Computed values

CaY2BeO5 (Pnma, #62) by DFT-r2SCAN => formation energy per atom -3.43 eV per atom
Y6Mg5Sn (150) (Cmmm, #65) by DFT-r2SCAN => WF 3.30 eV
TaNb2B4 (Immm), (001) surface by DFT-PBEsol => WF 4.07 eV
Y5CuS4 (C2/m), neutral Y vacancy, Y-rich by DFT-r2SCAN => E_f 1.86 eV
Mg3WN4 (Pmn21) by DFT-HSE06 => computed E_g (direct) 5.00 eV
Ru3Rh5 (Pmm2) by DFT-r2SCAN => G 133 GPa, Young's modulus 348 GPa
MgAu (R3m), no spin by DFT-r2SCAN => formation energy per atom -0.58 eV per atom
Mg3Pd4Si (P4/mmm, #123) by r2SCAN+rVV10 => G 39 GPa, Young's modulus 104 GPa
Sr2BiVO6 (130) (Cmc2_1, #36) by DFT-r2SCAN => surface energy γ 0.55 J/m^2
YSc2N3 (10-1) (C2/m, #12) by DFT-r2SCAN => surface energy γ 1.20 J/m^2
TaGe (Pnma, #62) by DFT-r2SCAN => G 54 GPa, Young's modulus 147 GPa
Ni27CdSi26 (Pm-3m, #221) by DFT-r2SCAN => net spin moment 0.00 Bohr magnetons per atom
alpha-SrAl2O4 by r2SCANh => cell volume per atom 13.6 Å3/atom [measured: volume 13.71 Å³/atom (diffraction)]
GaTaO4 (C2/m) by DFT-r2SCAN => formation energy per atom -2.68 eV per atom
Ga2CrTe4 (P-3m1, #164) by r2SCAN+rVV10 => elongation of the Wulff polyhedron 1, flatness of the Wulff polyhedron 2.7, fractional area of the dominant set of symmetry-equivalent faces on the Wulff polyhedron 55 %, weighted surface energy of the Wulff shape 0.27 J/m^2, nanoparticle formation energy (size 5 nm) -0.298 eV per atom, sphericity Ψ of the equilibrium particle shape 0.78
NaAsF6 (Fm-3m, #225) by r2SCAN+rVV10 => mass per unit volume 2.80 g/cm^3, energy above the convex hull of competing phases 22 meV/atom, E_coh 3.78 eV per atom